With DFT-r2SCAN, we obtain for M-YTaO4 [C2/c] a volume per atom of 12.3 Å³ per atom. When YTaO4 (P2/c) is measured, the volume is 12.22 Å³/atom (diffraction).
With MACE-MPA-0+D3(BJ) (machine-learned potential), we obtain for Al5As3InP3 [P1] a bulk elastic modulus of 91 GPa.
With DFT-PBE, we obtain for the (110) surface of HfTiN2 [P4/mmm] (10.9 Å film) a N(E) within ~0.2 eV of EF of 0.400 states/eV per atom.
Calculations on the (001) surface of pyrite-type tin dioxide (t_film = 5.1 Å) with DFT-PBEsol yield a surface energy per unit area of 1.47 J m⁻².